Computed values

Experimentally, SiO2 (P3121) has a = 4.916, c = 5.408 Å (298 K, diffraction) and a density of 2.655 g/cm³ (α-quartz). According to GGA-PBEsol, quartz (silicon(IV) oxide) in P3121, trigonal has a lattice constant a of 4.948 Å, a lattice constant c of 5.441 Å, a density of 2.594 g/cm³, a mean distance to the nearest neighbour of 1.621 Å and a shortest distance between two atoms of 1.621 Å. According to r²SCAN, orthorhombic ScGaO3(0 0 1) surface in Pnma, orthorhombic (10.0 Å thick) has an electron affinity of 3.2 eV. According to GGA-PBE, rhombohedral ZrTaCN(11-20) surface in R3m, rhombohedral (9.6 Å thick) has a work function of 3.3 eV. At the GGA-PBE level, In3GaSb4 in Cm (remark: doubtful) shows a shear modulus (Hill average) of 17.46 GPa, a Young's modulus (Hill average) of 45.47 GPa, a Poisson's ratio (Hill average) of 0.302, a Vickers hardness (empirical estimate) of 2.636 GPa, a longitudinal speed of sound in a polycrystal of 3.387 km/s and a transverse speed of sound in a polycrystal of 1.804 km/s. According to r²SCAN, orthorhombic Hf3ZrN4(1 0 0) surface in Imm2, orthorhombic (6.2 Å thick) has a work function of 4.1 eV. When PbS (Fm-3m) is measured, the band gap is 0.41 eV (powder, diffuse reflectance). According to mBJ, galena (lead monosulfide) has a calculated widest gap near the Fermi level of 1.236 eV and a calculated gap between filled and empty levels of 1.236 eV. Measurements on ZnO (P63mc) find a volume of 11.90 Å³/atom (293 K, diffraction). According to PBEsol+U, rock-salt ZnO in Fm-3m has a volume of 10 Å³ per atom. At the GGA-PBEsol level, rhombohedral SrMgSe2 in R-3m, rhombohedral (-1.5% biaxial strain in the (0001) plane ({111} of the parent cubic lattice)) shows a lattice constant a of 4.063 Å and a lattice constant c of 20.36 Å. At the GGA-PBE level, a neutral N vacancy (site 3 of 3) in In2Ga2N3As in Pm (32-atom cell) (remark: doubtful) shows a net spin moment of the cell of 0.130 μB and a largest spin moment on one atom of 0.010 μB. At the r²SCAN level, the (110) surface of ZrCoBi in F-43m (11.0 Å film) shows an ionization potential of 4.0 eV. At the GGA-PBE level, a neutral tantalum antisite on the niobium site in trigonal Ta2NbC3 in P-3m1, trigonal (24 atoms per supercell, pure elements as reference) (remark: doubtful: it includes the strain energy of another functional's geometry) shows a formation energy of -0.3 eV. According to GGA-PBEsol, carbon on the nitrogen site in trigonal GaAlNAs in P3m1, trigonal (C doping level: 11.1%) has a density of states within about 0.4 eV of the Fermi level of 0.141 states/eV per atom.